Calculated properties

[PET-MAD-S 1.6 (machine-learned potential)] SnSi3CGe3 (space group Cm): bulk modulus = 87 GPa
[GGA-PBE] Bi4AsTe4I (space group C2/m, #12), (010) face, 6.5 Å film: mean distance to the nearest neighbour = 2.939 Å, distance between the film's outermost nuclei = 4.819 Å, shortest distance between two atoms = 2.442 Å
[MACE-MPA-0 (machine-learned potential)] CuNiCo (space group P3m1, #156), (11-20) face, 6.2 Å film: surface energy = 2.2 J/m2
[AM05] galena (lead(II) sulfide): longitudinal speed of sound in a polycrystal = 3.606 km/s, transverse speed of sound in a polycrystal = 2.051 km/s, elastic Debye temperature = 227.8 K [observed: longitudinal speed of sound = 3.649 km/s (295 K, Voigt-Reuss-Hill average of measured elastic constants), transverse speed of sound = 1900 m/s, or 1.9 km/s (300 K, ultrasonic pulse-echo), Debye temperature = 227 K (200 K, calorimetric)]